Calculated properties

| Crystal | Symmetry | System | Functional | Calculated minimum vertical band gap [eV] | experimental value |
|---|---|---|---|---|---|
| NaBaSeF | P4/nmm | - | HSE06 | 3.796 | - |
| CdZn3STe3 | R3m | - | TPSSh | 1.603 | - |
| Zn3Mg3S2Se4 | Cm | - | HSE06 | 3.055 | - |
| Pb3Zn2S2Se3 | R3m | on the lattice of Pb3Sn2S2Se3 | LC-ωPBE | 4.775 | - |
| LaPbSbO6 | P312 | at 5 GPa | LMBJ | 3.986 | - |
| chalcopyrite AgGaSe2 | I-42d | - | r2SCANh | 1.395 | band gap = 1.7 eV (optical absorption edge) |
| TiSi3C4 | Amm2 | +2% biaxial strain in the (001) plane | M08-SO | 5.066 | - |
| Al2Ga2Sr2TeS7 | Cm | -2.4% [100] uniaxial strain | r2SCAN0 | 4.723 | - |